When HfSnS4 (space group P-3m1, trigonal) (+0.5% biaxial strain in the (0001) plane) is calculated with vdW-DF-cx, the calculated lowest direct bandgap is 1.523 eV.

We ran SOGGA on rhombohedral CsGeBr3 and found that its calculated lowest direct bandgap is 0.229 eV.

When wurtzite GaP (space group P63mc, hexagonal) (+3% biaxial strain in the (11-20) plane) is calculated with GGA-PBEsol, the calculated lowest direct bandgap is 1.163 eV. In the lab, GaP (wurtzite, P63mc) shows a band gap of 2.13 eV (nanostructure, 4 K).

We ran evGW0@r2SCAN on Ca2ZnO3 (space group Immm, orthorhombic) and found that its calculated lowest direct bandgap is 4.961 eV.

When CdSnZn2Te4 (space group I-4) is calculated with HSE12+SOC, the calculated lowest direct bandgap is 1.897 eV.

We ran HSE on SrYScTe4 (space group P2/m, monoclinic) (+2.4% biaxial strain in the (001) plane, other dimensions held) and found that its calculated lowest direct bandgap is 1.425 eV, its energy difference ΔE with respect to the unstrained lattice is 10.61 meV atom⁻¹ and its mean in-plane stress σ∥ (positive = tensile) is 1.877 GPa.

We ran HSE on NaAlHfO4 (space group I-4, tetragonal) and found that its calculated lowest direct bandgap is 5.753 eV.

We ran HSE on BaMg2O3 (space group Immm, orthorhombic) (at 2 GPa) and found that its calculated lowest direct bandgap is 5.030 eV.

When BaSrAg2P2 (space group P-3m1, trigonal) is calculated with HSE, the calculated lowest direct bandgap is 1.022 eV and the hole effective mass (harmonic mean over directions) is 0.137 mₑ.

We ran HSE on CsKTiF6 (space group P312, trigonal) and found that its calculated lowest direct bandgap is 7.229 eV.

We ran GW (G₀W₀@PBE) on Pb4CdTe5 (space group R-3m, rhombohedral) and found that its calculated lowest direct bandgap is 0.977 eV.

When LiIrS2 (space group R-3m, rhombohedral) is calculated with HSE, the calculated lowest direct bandgap is 2.300 eV.

When CuAu-ordered CuInTe2 (space group P-4m2) is calculated with MS2, the calculated lowest direct bandgap is 0.146 eV. As measured, CuInTe2 (I-42d) has a band gap of 0.98 eV.

We ran N12-SX on PCl3 (space group P63, hexagonal) (at 0.5 GPa) and found that its calculated lowest direct bandgap is 5.293 eV.

When Ba4P2ClBr (space group P2/m, monoclinic) is calculated with HSE, the calculated lowest direct bandgap is 1.881 eV.

When smithsonite (ZnCO3) (space group R-3c) (at 3 GPa) is calculated with DD-RSH-CAM, the calculated lowest direct bandgap is 9.367 eV.

We ran GGA-PBEsol on BiSeO (space group I4/mmm, tetragonal) and found that its calculated lowest direct bandgap is 0.497 eV.

We ran GGA-PBEsol on Sc2S2Se (space group Immm, orthorhombic) (+2% uniaxial strain along [001]) and found that its calculated lowest direct bandgap is 1.543 eV.

When Ba2Ag2S2Se (space group C2/m, monoclinic) (+3% biaxial strain in the (001) plane, other dimensions held) is calculated with HSE, the calculated lowest direct bandgap is 2.052 eV, the energy difference ΔE with respect to the unstrained lattice is 14.57 meV atom⁻¹ and the mean in-plane stress σ∥ (positive = tensile) is 2.527 GPa.

When Mg2V2O7 (space group C2/m, monoclinic) (-1% biaxial strain in the (100) plane) is calculated with revM11, the calculated lowest direct bandgap is 9.920 eV.

We ran r2SCAN+rVV10 on MoSSe (space group Cm) (+2.25% biaxial strain in the (100) plane) and found that its calculated lowest direct bandgap is 1.181 eV.

When CdZnO2 (space group P-4m2, tetragonal) (on the lattice of MgZnO2) is calculated with LDA (remark: doubtful: the gap is so narrow that the bands may be crossed or inverted), the calculated lowest direct bandgap is 0.021 eV.

When AuInS2 (space group R-3m) is calculated with LAK, the calculated lowest direct bandgap is 1.929 eV.

We ran HSE on MgSiO3 (space group R32, rhombohedral) and found that its calculated lowest direct bandgap is 7.392 eV. Measurements on MgSiO3 (enstatite, Pbca) find a band gap of 8.8 eV (300 K, normal-incidence specular reflectance).

When CaMgTe2 (space group R-3m, rhombohedral) is calculated with LDA, the calculated lowest direct bandgap is 2.437 eV.

We ran DD-RSH-CAM on C2BrNO (space group P-1) and found that its calculated lowest direct bandgap is 7.356 eV.

We ran HSE on Rb4BiAsSb4 (space group Fmm2, orthorhombic) and found that its calculated lowest direct bandgap is 0.569 eV and its hole effective mass (harmonic mean over directions) is 0.394 mₑ.

When Ba2OS (space group R-3m, rhombohedral) is calculated with HSEsol, the calculated lowest direct bandgap is 3.026 eV.

We ran Hartree-Fock on K2Cd2F4BrCl (space group I4mm, tetragonal) and found that its calculated lowest direct bandgap is 12.06 eV.

We ran HSE on ScRhTe (space group F-43m, cubic) (+1.5% biaxial strain in the (001) plane) and found that its calculated lowest direct bandgap is 0.886 eV, its energy difference ΔE with respect to the unstrained lattice is 5.535 meV atom⁻¹ and its mean in-plane stress σ∥ (positive = tensile) is 2.860 GPa.

We ran GGA-PBEsol on AgScSiSe4 (space group I-4, tetragonal) and found that its calculated lowest direct bandgap is 1.674 eV.

We ran MS-B86bl on AlB2N3 (space group Cm, monoclinic) (at 4 GPa) and found that its calculated lowest direct bandgap is 3.637 eV.